[DFT (PBEsol)] scandium indium aluminum nitride (ScInAl2N4) (space group P3m1), -3% isotropic strain within the (10-10) plane: calculated minimum direct band gap = 1.530 eV
[optB88-vdW] cadmium tin bromide (CdSnBr4) (space group C2/m), in the CdSnCl4 lattice: calculated minimum direct band gap = 2.496 eV
[LAK] In2GaP2As (space group P3m1): calculated minimum direct band gap = 0.618 eV
[PBE0] NaCl-type CaSe: calculated minimum direct band gap = 4.845 eV [lab value: smallest direct gap 4.9 eV]
[HSE06 hybrid DFT] HgMg3S2Se2 (space group P3m1): calculated minimum direct band gap = 2.198 eV
[PBE0] cubic antiperovskite Ba3NSb: calculated minimum direct band gap = 1.281 eV
[PBEsol0] TiSnS3Se (space group P3m1) (remark: doubtful: the step to a band edge, which was taken from another method's bands, may not hold here): calculated minimum direct band gap = 1.465 eV
[DFT-LDA] Al3PAs2 (space group Imm2), uniaxial strain ε = -2% along [010]: calculated minimum direct band gap = 1.600 eV